Calculated properties

We ran DFT (r2SCAN) on Al3Pt2Ca3 (space group #63) and found that its V/N is 22.6 A^3/atom. We ran DFT-PBEsol on Co5TiSc2B2 (space group #127) and found that its V/N is 11.1 A^3/atom. We ran vdW-DF3-opt2 on hafnium ditelluride (space group #164) and found that its V/N is 29.6 A^3/atom. When V2GaO6 (space group #8) is calculated with r2SCAN+U, the V/N is 12.4 A^3/atom. We ran DFT (r2SCAN) on CoSrB (space group #129) and found that its V/N is 19.4 A^3/atom. We ran HSEsol on Ag16Ca7BSe16 (space group #8) and found that its V/N is 22.4 A^3/atom. We ran r2SCAN+rVV10 on Sm2O2Se (space group #164) and found that its V/N is 18.4 A^3/atom. Experiment gives it a volume of 18.36 Å³/atom (diffraction). We ran DFT (r2SCAN) on Cu3YCa (space group #63) and found that its V/N is 20.5 A^3/atom. We ran DFT (r2SCAN) on IrMn3Ta2 (space group #166) and found that its V/N is 14.8 A^3/atom. When Pd2ThY (space group #26) is calculated with DFT (r2SCAN), the V/N is 23.4 A^3/atom. When Na3SiTe3 (space group #14) is calculated with r2SCAN+rVV10, the V/N is 30.4 A^3/atom. As measured, Na3SiTe3 (P21/c) has a volume of 30.87 Å³/atom (diffraction). We ran r2SCAN+rVV10 on GaSmTe2 (space group #11) and found that its V/N is 27.5 A^3/atom. We ran r2SCAN+rVV10 on SnSc3N (space group #221) and found that its V/N is 17.4 A^3/atom. When Ti2ReRu (space group Fm-3m) is calculated with DFT (r2SCAN), the V/N is 14.7 A^3/atom. When Ga7La8SbO24 (space group #2) is calculated with hybrid DFT (HSE06), the V/N is 12.4 A^3/atom. We ran DFT (r2SCAN) on SrY2S4 (space group Pnma) and found that its V/N is 24.6 A^3/atom. When praseodymium stannate pyrochlore is calculated with DFT (r2SCAN), the V/N is 13.8 A^3/atom. We ran DFT (LDA) on MnP-type nickel monosilicide (space group #62) and found that its V/N is 11.5 A^3/atom. When it is measured, the volume is 12.15 Å³/atom (diffraction). We ran hybrid DFT (HSE06) on Ag2CdSnSeS3 (space group Pc) and found that its V/N is 25.7 A^3/atom. When Ba2BiTaO6 (space group R-3) is calculated with r2SCAN+rVV10, the V/N is 15.6 A^3/atom. When Pt3Lu5 (space group #193) is calculated with DFT (r2SCAN), the V/N is 22.1 A^3/atom. When hexagonal thulium manganite (space group #185) is calculated with DFT (r2SCAN), the V/N is 11.9 A^3/atom. When V4SnO12 (space group #15) is calculated with DFT-PBEsol, the V/N is 12.0 A^3/atom. When Zn2Ni3La (space group #191) is calculated with DFT (r2SCAN), the V/N is 15.2 A^3/atom. We ran DFT (r2SCAN) on Ta7Nb8C16Bi (space group P-1) and found that its V/N is 11.5 A^3/atom. We ran DFT (r2SCAN) on Nb5Ge3C (space group P63/mcm) and found that its V/N is 15.3 A^3/atom. We ran DFT (r2SCAN) on Ba5Ge2N6 (space group #19) and found that its V/N is 19.9 A^3/atom. When Mn2CoNi2Li5O10 (space group #1) is calculated with r2SCAN+U+rVV10, the V/N is 8.4 A^3/atom. We ran DFT (r2SCAN) on Nb16O (space group #123) (spin polarization neglected) and found that its V/N is 17.4 A^3/atom. We ran hybrid DFT (HSE06) on CdGaAsS (space group R3m) and found that its V/N is 24.1 A^3/atom. We ran DFT (r2SCAN) on GaEuGe (space group #194) and found that its V/N is 23.1 A^3/atom. Experiment gives it a volume of 23.68 Å³/atom (292 K, diffraction). When GaLa5 (space group #12) is calculated with DFT (r2SCAN), the V/N is 34.5 A^3/atom.